Simulation summary

Within DFT-PBEsol, Sc₄GaN₅ (scandium gallium nitride) [R3̄m, #166] (remark: doubtful: the gap is so narrow that the bands may be inverted) is found to have a hole mass (harmonic mean over directions) of 0.608 m_e.
Na₅LiF₆ (sodium lithium fluoride) [C2/m, #12] was studied in DFT-PBEsol (remark: doubtful), where its hole mass (harmonic mean over directions) equals 2.463 m_e.
boron nitride [Fmm2, #42] (uniaxial [010] strain of -2%) was studied in r2SCAN+rVV10, where its hole mass (harmonic mean over directions) equals 0.920 m_e, its energy relative to the unstrained cell equals 0.813 meV/atom and its uniaxial stress, positive in tension equals -0.919 GPa.
cubic InKRb₂F₆ (biaxially strained by +2.4% in the (001) plane) was studied in DFT-PBE (remark: doubtful), where its hole mass (harmonic mean over directions) equals 2.346 m_e.
BaPbZr2O6 [Amm2] (+4.5% biaxial strain in the (001) plane, other dimensions held) was studied in DFT-PBEsol (remark: doubtful), where its hole mass (harmonic mean over directions) equals 1.473 m_e.
Within DFT (LDA), GaInSSe [Pm, #6] (uniaxial [100] strain of +0.75%) is found to have a hole mass (harmonic mean over directions) of 0.153 m_e.
Within DFT (LDA), BiCuPCl [P3m1, #156] is found to have a hole mass (harmonic mean over directions) of 0.726 m_e.
LuAgF₄ (lutetium silver fluoride) [R3̄m, #166] was studied in DFT-PBE (remark: doubtful), where its hole mass (harmonic mean over directions) equals 4.175 m_e.
Within DFT-r2SCAN, GaIn₆P₇ (gallium indium phosphide) [R3m, #160] (-2.4% (0001) biaxial strain, out-of-plane dimension fixed) is found to have a hole mass (harmonic mean over directions) of 0.212 m_e.
RbCuO (rubidium copper oxide) [I4/mmm, #139] was studied in PBEsol+U (remark: doubtful), where its hole mass (harmonic mean over directions) equals 4.255 m_e.
Within GLLB-SC, ZnPbS₂ (zinc lead sulfide) [Pmmn, #59] is found to have a hole mass (harmonic mean over directions) of 0.335 m_e.
TiHfBiNaO₆ [F4̄3m, #216] was studied in DFT-PBEsol (remark: doubtful), where its hole mass (harmonic mean over directions) equals 1.601 m_e.
thallium pyrovanadate [P3̄m1, #164] (uniaxial [11̄00] strain of +2%) was studied in PW91, where its hole mass (harmonic mean over directions) equals 0.723 m_e.
Within DFT-PBEsol, Mg₃ZnO₄ (magnesium zinc oxide) [P3m1, #156] (biaxially strained by -1.5% in the (112̄0) plane) is found to have a hole mass (harmonic mean over directions) of 1.037 m_e, an energy relative to the unstrained cell of 2.606 meV/atom and a mean in-plane stress, positive in tension of -2.132 GPa.
Within GFN1-xTB (tight binding), titanium(IV) oxide [P3₂21, #154] (remark: doubtful) is found to have a hole mass (harmonic mean over directions) of 2.647 m_e. When TiO2 (anatase, I41/amd) is measured, the hole mass is 0.8 m_e (298 K).
Within DFT-PBEsol, aluminum orthotantalate [P4̄m2, #115] (remark: doubtful) is found to have a hole mass (harmonic mean over directions) of 1.002 m_e.
Se5S [P1] (+2% uniaxial strain along [001], other dimensions held) was studied in r2SCAN+D3(BJ) (remark: doubtful), where its hole mass (harmonic mean over directions) equals 0.489 m_e.
Within DFT-PBE, K₃Cd₂Cl₇ (potassium cadmium chloride) [I4/mmm, #139] (biaxially strained by -1.5% in the (100) plane) (remark: doubtful) is found to have a hole mass (harmonic mean over directions) of 1.775 m_e.
In5P4As [R3m] was studied in DFT-PBEsol (remark: doubtful: the gap is so narrow that the bands may be inverted), where its hole mass (harmonic mean over directions) equals 0.071 m_e.
Al₄AsSb₃ [I4̄2m, #121] was studied in DFT-PBEsol, where its hole mass (harmonic mean over directions) equals 0.183 m_e, its shear modulus (Hill average) equals 30.86 GPa, its Young's modulus (Hill average) equals 78.57 GPa, its elastic constant C11 equals 86.24 GPa and its elastic constant C12 equals 43.46 GPa.
Within PBEsol+D3, Sn₂GeSiO₈ [I4̄, #82] (biaxially strained by +0.75% in the (100) plane) (remark: doubtful) is found to have a hole mass (harmonic mean over directions) of 8.551 m_e.
K₂TeOF₄ [Cmcm, #63] (under 3 GPa) was studied in DFT-r2SCAN (remark: doubtful), where its hole mass (harmonic mean over directions) equals 6.021 m_e.
TiS3 [P21/m] (+1.5% biaxial strain in the (001) plane) was studied in PBE+D3(BJ) (remark: doubtful), where its hole mass (harmonic mean over directions) equals 0.700 m_e. In experiments on unstrained TiS3 (P21/m), the hole mass is 0.95 m_e (along b, nano-ARPES).
Within DFT-PBEsol, GeSi₄ [R3m, #160] (uniaxial ε_[112̄0] = +3%, ε_⊥ = 0) (remark: doubtful: the gap is so narrow that the bands may be inverted) is found to have a hole mass (harmonic mean over directions) of 0.197 m_e.
SnGeSe₂ [Pmc2₁, #26] was studied in DFT-PBE, where its hole mass (harmonic mean over directions) equals 0.352 m_e.
Within MS2, Al₃PAsSb [P3m1, #156] is found to have a hole mass (harmonic mean over directions) of 0.288 m_e.
SrCaSn₂O₆ (strontium calcium tin oxide) [P4/mmm, #123] was studied in DFT-PBEsol (remark: doubtful), where its hole mass (harmonic mean over directions) equals 0.985 m_e.
Within DFT-PBE, HfWO5 [C2/m] (Cm order with 86% unlike pairs) (remark: doubtful) is found to have a hole mass (harmonic mean over directions) of 2.146 m_e.
SiCO₄ [P2₁, #4] was studied in DFT-PBEsol (remark: doubtful), where its hole mass (harmonic mean over directions) equals 2.703 m_e.
Ga₂TeSe [Cm, #8] was studied in DFT (LDA), where its hole mass (harmonic mean over directions) equals 0.144 m_e.
BaSrZr₂O₆ (barium strontium zirconium oxide) [Amm2, #38] (uniaxial [001] strain of +1.2%) was studied in DFT (LDA), where its hole mass (harmonic mean over directions) equals 1.326 m_e.
Within DFT-PBE, AgBS2 [R3m] is found to have a hole mass (harmonic mean over directions) of 0.664 m_e.